{"formula": "Mg3Zn2O5", "sg": "R-3m", "xc": "GGA-PBEsol", "conduction-band effective mass [m_e]": 0.30}
{"formula": "GaSbBN3", "sg": "P3m1", "xc": "PET-OMAD-S (machine-learned potential)", "remark": "without LO-TO splitting", "highest Γ-point phonon frequency [cm-1]": 962}
{"formula": "ordered Sn1.5Ge1.5N4", "sg": "P-6", "case": "-2% (0001) biaxial strain", "xc": "SevenNet-l3i5 (machine-learned potential)", "average volume per atom [A^3/atom]": 14.4}
{"formula": "In3P2As", "sg": "P-3m1", "xc": "r²SCAN+D3(BJ)", "remark": "doubtful: it includes the strain energy of another functional's geometry", "formation energy from the elements [eV per atom]": -0.14}
{"formula": "ordered Ta1.5Nb0.5O5", "sg": "Pm", "xc": "LDA", "shortest center-to-vertex distance in the Ta coordination polyhedron [Å]": 1.803, "maximum first-shell Ta–neighbour separation r_max [Å]": 2.029}
{"formula": "YScAl4N6", "sg": "Cm", "case": "+1.5% (001) biaxial strain", "xc": "r²SCAN", "harmonic mean of the directional hole effective masses [m_e]": 0.539, "E_strain [meV per atom]": 3.174, "half-trace of the in-plane stress tensor (compression negative) [GPa]": 3.688}
{"formula": "hexagonal Li3Sb", "sg": "P63/mmc", "case": "at 4.5 GPa", "measured": "Li3Sb (Fm-3m): smallest direct gap = 3.1 eV (film, optical)", "xc": "GGA-PBE", "computed minimum vertical band gap [eV]": 1.931}
{"formula": "2H-SiC", "measured": "SiC (phase not stated): shear modulus = 192 GPa (ceramic, armour-grade tile, density 3.154 g/cm3, ultrasonic), Young's modulus = 450 GPa (ceramic, 298 K), Poisson's ratio = 0.14 (ceramic), Vickers hardness = 2400 kgf/mm², or 23.54 GPa (ceramic, 97% dense)", "xc": "r²SCAN", "Voigt–Reuss–Hill shear modulus [GPa]": 202.7, "polycrystalline Young's modulus (Hill) [GPa]": 469.2, "energy per atom referenced to the R-3m structure [meV per atom]": -377.6, "VRH Poisson's ratio": 0.158, "estimated Vickers hardness (empirical correlation) [GPa]": 30.60}